Simulation summary

Within PBE, PdCoFe2 (P4/mmm) ((001) biaxial strain, ε = -4.5%) is found to have a cell volume per atom of 12 A^3/atom.
TaHfN2 (P-6m2) (in the HfWN2 lattice) was studied in PBE (remark: without LO-TO splitting), where its highest-frequency Γ mode without LO–TO splitting equals 581 cm^-1.
InAlO3 (R32) was studied in PBE (remark: doubtful), where its reciprocal of the direction-averaged inverse hole effective mass equals 1.849 m_0.
ScPO4 (I-4) was studied in PBE+D3(BJ)-ATM (remark: without LO-TO splitting), where its highest-frequency Γ mode without LO–TO splitting equals 1038 cm^-1.
Within LDA, Al4Ga3P2As5 (Cm) is found to have a theoretical direct band gap of 1.414 eV.
Hf2LaNaO6 (I-42m) ((110) biaxial strain, ε = +2%) was studied in SevenNet-0 (machine-learned potential), where its cell volume per atom equals 14 A^3/atom.
Within PBE, Ga4W (Immm) is found to have a theoretical Eg of 0.0 eV.
MgZn2Te3 (Cm) was studied in PBEsol (remark: without LO-TO splitting), where its highest-frequency Γ mode without LO–TO splitting equals 285 cm^-1.
Within PBEsol, Zn4CdS4Se (R3m) ((0001) biaxial strain, ε = -0.75%) is found to have a unit cell dimension a of 3.857 Å, a unit-cell parameter c of 48.20 Å, a D_calc of 4.661 g/cc, an average nearest-neighbor distance of 2.344 Å, a distance from sulfur to the closest atom in its first coordination shell of 2.309 Å and a first-shell S bond distance (max.) of 2.509 Å.
La2Ru3Fe3Si4 (P2/m) (-1.5% uniaxial strain along [010], other dimensions held) was studied in MACE-MPA-0 (machine-learned potential), where its strain energy equals 2.001 meV per atom and its uniaxial tensile stress (negative in compression) equals -2.617 GPa.
Within PBE, Sn7Ni2Nd3 (Cmmm) is found to have a heat of formation of -0.6 eV per atom.
Within PBEsol, GaScGeO (R-3m) is found to have a density of electronic states g(E) within roughly 0.2 eV on either side of the Fermi level of 0.140 states/eV per atom.
SnCdO3 (C2/m) was studied in PBEsol, where its heat of formation equals -1.4 eV per atom.
Within SevenNet-l3i5+D3(BJ) (machine-learned potential), HfSSe (P21/m) (+1.6% uniaxial strain along [001], other dimensions held) is found to have a lowest ω_opt(Γ) (< 0 if imaginary) of 56.27 cm^-1.
A two-dimensional structure of SnZrS4 was studied in PBE, where its CBM depth below vacuum equals 6.2 eV.
Within PBEsol, CrNaSe2 (R-3m) (uniaxial strain ε = +0.75% along [1-100]) is found to have a magnetization M of 0.8 Bohr magnetons per atom. In experiments on unstrained CrNaSe2 (R-3m), the saturation moment per atom is 0.75 μB (single crystal, in a saturating field, 2 K, SQUID magnetometry).